Simulation summary

r²SCAN0 run on orthorhombic Sr2SiS4 in #40 finished: computed max. energy gap near EF = 5.419 eV, computed electronic gap between occupied and empty levels = 5.419 eV; vs experimental value: Sr2SiS4 (monoclinic P21/m): band gap 4.35 eV (powder, diffuse reflectance)
r²SCAN run on orthorhombic Cu2Tl2GeTe4 in #42, (110) slab, 4.1 Å film finished: ionization potential (IP) = 5.1 eV
GGA-PBEsol run on monoclinic KGeH3 in #11, antimony substituting for germanium (SbGe), 1 in 6 (remark: doubtful) finished: ΔE_sub = 1.7 eV
PET-MAD-S 1.6 (machine-learned potential) run on monoclinic AlB2P2As in #5 (remark: without LO-TO splitting) finished: maximum zone-center phonon frequency (no LO-TO splitting) = 707 cm⁻¹
r²SCAN run on monoclinic Pb5Mg2S5Se2 in #8, neutral selenium vacancy (VSe) (next to 6 Mg), 42-atom cell finished: avg. 1NN radial relaxation around the defect (+ outward, − inward) = 0.296 Å, maximum host-atom displacement = 0.320 Å
BLYP run on tetragonal ZnRh2Ta in #139, (100) slab, 10.2 Å film (remark: doubtful: it includes the strain energy of another functional's geometry) finished: surface energy σ = 1.6 J/m^2
DFT-LDA run on orthorhombic Hg3STe2 in #44, (010) slab, 13.4 Å film finished: CBM depth below vacuum = 5.0 eV
r²SCAN+SOC run on rhombohedral Ba4As in #166, lanthanum substituting for barium (LaBa) (12-fold site), 1 in 28 (remark: doubtful: it includes the strain energy of another functional's geometry) finished: ΔE_sub = 1.2 eV
PBEsol+DMFT run on TaPd5Al in P4/mmm, V substituting for Ta, 1 in 4 finished: highest long-lived on-site d-electron moment in the paramagnetic (PM) phase = 2.505 μ_B, maximum equal-time d-shell moment = 2.829 μ_B
PET-MAD-S 1.6 (machine-learned potential) run on hexagonal Sc2AsTe in #194, (11-20) slab, 5.9 Å film finished: surface energy σ = 1.1 J/m^2
HISS run on monoclinic La2NSeF in #12, (110) slab, 11.4 Å film finished: computed Eg (direct) = 3.406 eV
r²SCAN run on rhombohedral Pd3Fe in #166, (11-20) slab, 4.1 Å film finished: density of states N(E) averaged over approximately EF ± 0.2 eV = 0.736 states/eV per atom, spin polarization P close to the Fermi level = -47.64 %, maximum local spin moment = 3.381 μ_B
r²SCAN run on hexagonal WPdP2 in #194 (remark: doubtful) finished: density of states N(E) averaged over approximately EF ± 0.2 eV = 0.249 states/eV per atom
GGA-PBEsol run on monoclinic Ag7Au4Sb in #12, neutral silver vacancy (VAg) (site 2 of 4), 36-atom cell, from the pure elements finished: defect formation enthalpy ΔHf = 0.8 eV
HSE run on orthorhombic SnAu4GeSb2 in #74 finished: ΔEf = 0.1 eV atom⁻¹
MGGAC run on Cd2HgS2Te in Imm2, (010) surface, 12.9 Å film finished: CBM depth below vacuum = 4.1 eV